{"formula": "Sr2SiO4", "sg": "Pnma", "xc": "the study of doping limits (r2SCAN, against HSE06's band edges)", "p-type pinning energy relative to the VBM [eV]": 0.50, "n-type doping limit (E_CBM − E_F) [eV]": -0.28}
{"formula": "Zr6TaIn3C6Bi2", "sg": "P-3m1", "xc": "r2SCAN+rVV10", "cell volume per atom [Å³/atom]": 17.7}
{"formula": "Hf2W3Ru", "sg": "R-3m", "case": "(10-17) surface", "xc": "DFT (r2SCAN)", "γ_surf [J m-2]": 3.12}
{"formula": "Sc5Ta6N12 (0001) surface", "sg": "R-3m", "xc": "DFT-PBEsol", "work function [eV]": 6.26}
{"formula": "InCr2Ti3N4", "sg": "P63/mmc", "xc": "DFT (r2SCAN)", "bulk modulus B_0 [GPa]": 205}
{"formula": "Ni3Ru2Al6 (0001) surface", "sg": "P-3m1", "case": "ISPIN = 1", "xc": "DFT (r2SCAN)", "γ_surf [J m-2]": 1.85}
{"formula": "Zn7Ga2Ge3O16", "sg": "P2", "xc": "DFT (r2SCAN)", "density [g/cm3]": 6.12, "energy relative to the most stable decomposition products [meV per atom]": 3, "cohesive energy [eV/atom]": 4.42}
{"formula": "Cu3WAsSe3", "sg": "Pma2", "xc": "DFT (r2SCAN)", "magnetic moment [μB/atom]": 0.00}
{"formula": "hexagonal ZnS", "case": "H(i)", "xc": "r2SCAN, against HSE06's band edges", "donor ionization energy ΔE_D from the conduction band edge [eV]": 1.29, "acceptor transition level relative to the valence band maximum [eV]": 2.15, "deepest defect energy level (above the VBM or below the CBM, whichever is closer) [eV]": 1.29, "formation energy of interstitial H⁺ with the Fermi level at the valence band maximum [eV]": 0.40}
{"formula": "KZn4P3 (10-14) surface", "sg": "R-3m", "xc": "DFT (r2SCAN)", "γ_surf [J m-2]": 0.37}
{"formula": "Ti2O", "sg": "P4_2/mnm", "xc": "DFT (r2SCAN)", "density [g/cm3]": 5.06, "energy relative to the most stable decomposition products [meV per atom]": 59, "cohesive energy [eV/atom]": 6.00, "DOS at the Fermi level [per eV per atom]": 0.57, "observed": "Ti2O (hexagonal, P-3m1): density = 5 g/cm³ (X-ray density)"}
{"formula": "Ba3Fe2Ta6O21", "sg": "C2/c", "xc": "r2SCAN+U", "modulus of rigidity [GPa]": 78, "elastic modulus [GPa]": 197}
{"formula": "SrZn3Al2", "sg": "Pnma", "xc": "DFT (r2SCAN)", "E_f [eV/atom]": -0.23}
{"formula": "TaMnGe", "sg": "P-62m", "xc": "DFT (r2SCAN)", "bulk modulus B_0 [GPa]": 161}
{"formula": "Ta2FeCo3Al2", "sg": "Pn-3m", "case": "neutral V(Fe)", "xc": "DFT (r2SCAN)", "vacancy-induced Δμ_tot [μ_B]": -1.92}
{"formula": "InGa2N3", "sg": "Cmc2_1", "xc": "hybrid DFT (HSE06)", "calculated E_g (direct) [eV]": 2.19, "calculated band gap including spin-orbit coupling [eV]": 2.19, "density [g/cm3]": 6.52, "energy relative to the most stable decomposition products [meV per atom]": 38}
{"formula": "rock-salt CaTe", "xc": "r2SCAN+rVV10", "cell volume per atom [Å³/atom]": 32.0, "observed": "volume = 31.93 Å³/atom (diffraction)"}
{"formula": "PbPa2O6", "sg": "P-31m", "case": "(0001) surface", "xc": "r2SCAN+rVV10", "remark": "may be polar", "γ_surf [J m-2]": 1.11}
{"formula": "chalcopyrite ZnSiAs2", "sg": "I-42d", "xc": "DFT (r2SCAN)", "E_f [eV/atom]": -0.28, "observed": "formation enthalpy = -92.9 kJ/mol"}
{"formula": "CdTe", "sg": "P6_422", "xc": "r2SCAN+rVV10", "modulus of rigidity [GPa]": 18, "elastic modulus [GPa]": 49, "observed": "CdTe (F-43m): shear modulus = 14.2 GPa, Young's modulus = 38.4 GPa"}
{"formula": "Ba3CoO5", "sg": "P4/ncc", "xc": "r2SCAN+rVV10", "calculated VBM–CBM gap [eV]": 0.82}
{"formula": "Ta2C (111) surface", "sg": "Pbcn", "xc": "DFT (r2SCAN)", "work function [eV]": 3.69}
{"formula": "TiV2N3 (021) surface", "sg": "C2/m", "xc": "DFT (r2SCAN)", "γ_surf [J m-2]": 2.00}
{"formula": "hexagonal close-packed Ni", "xc": "OFR2", "calculated VBM–CBM gap [eV]": 0.00, "observed": "Ni (Fm-3m): band gap = 0 eV (a metal, no gap)"}